First-principles data

* rhombohedral BiSbTe3 in R3m, pressure: 3 GPa: PBE+D3(BJ) dilatation ΔV/V -5.806 %
* WC-type niobium nitride: PET-OMat-S (machine-learned potential) volume per atom 11 Å^3/atom [experimental value: volume = 10.44 Å³/atom (diffraction)]
* Mg2Co3Pt3C2 in P-4m2: DFT (r2SCAN) volume per atom 13 Å^3/atom
* orthorhombic MgZn3O4 (magnesium zinc oxide) in Pmm2, -0.75% biaxial strain parallel to (001): DFT (PBE) (remark: doubtful) average high-frequency dielectric constant 4.454, static refractive index n(0) averaged over directions 2.110
* TiS2 (titanium disulfide), sheet: DFT (r2SCAN) valence band maximum below the vacuum level 6.1 eV
* trigonal CN5Nb5Ta in P3m1: DFT (r2SCAN) electronic DOS in a window of about ±0.4 eV centered on the Fermi energy 0.423 states/eV per atom
* trigonal C4Mo2SiTi in P3m1, P3m1-ordered, unlike-pair fraction 40%: DFT (r2SCAN) calculated electronic band gap 0.0 eV
* trigonal HfTiTe4 (hafnium titanium telluride) in P-3m1: rev-vdW-DF2 volume per atom 28 Å^3/atom
* tetragonal ThPt2Si2 (thorium platinum silicide) in I4/mmm: DFT (LDA) electronic DOS in a window of about ±0.2 eV centered on the Fermi energy 0.498 states/eV per atom
* 1T-chromium ditelluride in P-3m1, fixed RhTe2 cell: rVV10 density of states at the Fermi level 0.607 states/eV per atom, ⟨v_F⟩ 5.087 10⁵ m/s, near-E_F spin polarization 29.28 %, highest spin magnetic moment among all atomic sites 2.704 μ_B
* orthorhombic O6SSr3 in Cmcm, pressure: 2 GPa: SevenNet-0 (machine-learned potential) volume per atom 18 Å^3/atom
* B2 CoGa in Pm-3m, -3.6% [110] uniaxial strain: DFT (PBE) calculated electronic band gap 0.0 eV